First-principles data

Formula & Symmetry & Functional & Remark & Result & measured \\
\hline
tetragonal SrAu2O4 & I41/a, no. 88 & MACE-MPA-0 (machine-learned potential) & - & volume 15 Å³/atom & volume 13.88 Å³/atom (diffraction) \\
monoclinic TlInTe5 & C2, no. 5 & PBE0 & doubtful: it includes the strain energy of another functional's geometry & total energy minus that of the I-4 configuration in which 100% of pairs are unlike 0.351 meV per atom & - \\
cubic CsKMoF6 & F-43m, no. 216 & DFT-PBE & - & near-Fermi-level density of states (DOS, window half-width ≈ 0.2 eV) 0.819 states/eV per atom; spin polarisation of the electronic states near the Fermi level 100 %; largest atomic spin magnetic moment 1.038 Bohr magnetons & - \\
LiHS & Pcca & DFT-PBE & - & volume 16 Å³/atom & LiHS (Ama2): volume 15.90 Å³/atom (diffraction) \\